compound & symmetry & system & method & remark & highest optical phonon frequency at Γ [cm⁻¹] & measured \\
\hline
LaAlSn & P-6m2, #187 & - & HISS & without LO-TO splitting & 326 & - \\
InGaAsSb & P21/m, #11 & on the lattice of InGaPSb & PET-MAD-S 1.6 (machine-learned potential) & without LO-TO splitting & 222 & - \\
NiTa & P4/nmm, #129 & - & SevenNet-l3i5 (machine-learned potential) & without LO-TO splitting & 230 & - \\
Mg2Cd3S3Te2 & R3m, #160 & +1.6% uniaxial strain along [11-20], other dimensions held & r²SCAN & without LO-TO splitting & 362 & - \\
ScAgCuMg & F-43m, #216 & - & GGA-PBEsol & without LO-TO splitting & 258 & - \\
ordered Cd0.25Zn0.75Te & R3m, #160 & - & r²SCAN & without LO-TO splitting & 192 & - \\
Ca3Hf2O7 & I4/mmm, #139 & - & r²SCAN & without LO-TO splitting & 792 & - \\
MgTiO3 & Cmcm, #63 & - & r²SCAN & without LO-TO splitting & 716 & MgTiO3 (R-3): highest zone-centre phonon = 714 cm⁻¹ (powder, 293 K, Raman spectroscopy) \\